tetragonal Ir4Lu5Ge10 (110) [P4/mbm] was studied in r2SCAN, where its surface energy γ equals 1.26 J m-2.
orthorhombic LaC9 [Amm2] was studied in r2SCAN+rVV10, where its density equals 3.69 g/cm3, its signed distance to the hull of all other phases (positive above) equals 30 meV atom⁻¹, its E_coh equals 7.45 eV per atom and its D(EF) equals 0.21 per eV per atom.
rhombohedral GaInZnO4 [R3m] was studied in r2SCAN, where its bulk elastic modulus equals 181 GPa.
monoclinic TlCd2O5B [P2/m] was studied in r2SCAN, where its ΔEf equals -1.52 eV per atom.
Within r2SCAN, monoclinic Ni3Ca4O10 (010) [P21/c] (remark: on (010), C next to Ni, H to Ni and O) is found to have a dissociative adsorption barrier of gas-phase CH4 with the functional used in this calculation of 0.47 eV, an energy barrier for CH4 dissociation from the molecularly adsorbed state with the chosen functional of 0.65 eV and an energy of the CH4 splitting transition state in the functional used for this attempt of 0.47 eV.
tetragonal RaBa12O20 [I4/mmm] was studied in r2SCAN, where its bulk elastic modulus equals 74 GPa.
rhombohedral Pb2Li2TeSe2 [R-3m] was studied in r2SCAN+rVV10, where its ΔEf equals -0.91 eV per atom.
CrB-type SrGe was studied in r2SCAN, where its average volume per atom equals 28.8 Å^3/atom. In experiments on it, the volume is 28.46 Å³/atom (diffraction).
orthorhombic Sn8Ti3GeO16 [C222] was studied in r2SCAN, where its density equals 5.54 g/cm3, its signed distance to the hull of all other phases (positive above) equals 40 meV atom⁻¹ and its E_coh equals 5.23 eV per atom.
Within r2SCAN, orthorhombic AgBa2Si3 (011) [Fddd] is found to have a surface energy γ of 0.63 J m-2.
Within r2SCAN, monoclinic WCaO4 [P2/c] is found to have a density of 6.27 g/cm3, a signed distance to the hull of all other phases (positive above) of 33 meV atom⁻¹ and an E_coh of 6.41 eV per atom. Experiment gives WCaO4 (scheelite, I41/a) a density of 6.119 g/cm³ (single crystal, 298 K).
Within r2SCAN, orthorhombic AlCo4Fe6Mn (001) [Pmm2] (slab: large) is found to have a r2SCAN-calculated hydrogen adsorption energy ΔE_H of -0.02 eV, a r2SCAN-calculated nitrogen adsorption energy ΔE_N of -1.26 eV and an E_ads(H) − E_ads(N) (r2SCAN) of 1.25 eV.